{"formula": "ordered Hf0.4Ti0.6N", "sg": "C2/m", "case": "-1% biaxial strain in the (001) plane", "xc": "SCAN", "DOS near E_F (about ±0.2 eV) [states/eV per atom]": 0.393}
{"formula": "Zr4C3N", "sg": "Pm-3m", "xc": "r²SCAN", "ΔH_f [eV per atom]": -1.3}
{"formula": "GaSc2B3Sb6", "sg": "P3m1", "xc": "PET-MAD-S 1.6 (machine-learned potential)", "cell volume per atom [Å^3/atom]": 24}
{"formula": "cuprite (copper(I) oxide)", "xc": "RPBE+D3", "bulk modulus B_0 [GPa]": 100, "measured": "bulk modulus = 112 GPa (cuprite, simple cubic, quoted earlier experiment)"}
{"formula": "CaBe2As2", "sg": "P-3m1", "case": "-2% uniaxial strain along [0001]", "xc": "GGA-PBEsol", "minimum optical phonon frequency ω_min at the Γ point (imaginary modes negative) [cm^-1]": 87.78}
{"formula": "L11 NiCu", "xc": "GGA-PBEsol", "remark": "doubtful", "DOS near E_F (about ±0.2 eV) [states/eV per atom]": 0.837, "spin polarisation in the vicinity of the Fermi level [%]": -21.68}
{"formula": "CdFeSe2", "sg": "Cm", "case": "+4.5% shear strain between [001] and [010]", "xc": "GGA-PBEsol", "remark": "doubtful", "DOS near E_F (about ±0.4 eV) [states/eV per atom]": 0.744}
{"formula": "ZnTlGaO4", "sg": "R3m", "case": "+2% uniaxial strain along [11-20]", "xc": "GGA-PBEsol", "remark": "doubtful: the gap is so narrow that the bands may be inverted", "average electron effective mass [m0]": 0.10}
{"formula": "LiMg2", "sg": "P-3m1", "case": "+2.25% uniaxial strain along [11-20], other dimensions held", "xc": "GGA-PBEsol", "DOS near E_F (about ±0.2 eV) [states/eV per atom]": 0.435, "elastic strain energy [meV atom⁻¹]": 1.563, "σ (uniaxial, tension positive) [GPa]": 0.928}
{"formula": "calcium sulphate", "sg": "F-43m", "xc": "GGA-PBEsol", "ΔH_f [eV per atom]": -2.2, "measured": "CaSO4 (Cmcm): formation enthalpy = -1432.7 kJ/mol (298 K)"}
{"formula": "γ-Ge3N4", "sg": "Fd-3m", "xc": "SevenNet-l3i5+D3(BJ) (machine-learned potential)", "cell volume per atom [Å^3/atom]": 10}
{"formula": "ordered Hg0.5Cd0.5Se0.5Te0.5", "sg": "Pmm2", "case": "-3% biaxial strain in the (010) plane", "xc": "r²SCAN", "unit-cell edge length a [angstrom]": 4.378, "lattice parameter b [angstrom]": 4.654, "lattice parameter c [angstrom]": 6.141, "volumetric mass density [g/cm³]": 6.896, "average nearest-neighbor distance [angstrom]": 2.704, "min. Cd–1NN distance [angstrom]": 2.670}
{"formula": "ScMn2AlC", "sg": "P4/mmm", "case": "spins ferromagnetic", "xc": "WC", "magnetic moment [μB per atom]": 0.5}
{"formula": "ordered PbTi0.5Hf0.5O3", "sg": "P4/mmm", "xc": "GGA-PBE", "average electron effective mass [m0]": 0.28}
{"formula": "CaZn2P2", "sg": "P-3m1", "case": "+1.5% biaxial strain in the (11-20) plane", "xc": "PBE+D3", "calculated E_gap [eV]": 0.7}
{"formula": "LiFeNbO4", "sg": "P4_322", "xc": "r²SCAN", "maximum local spin moment [μ_B]": 3.600}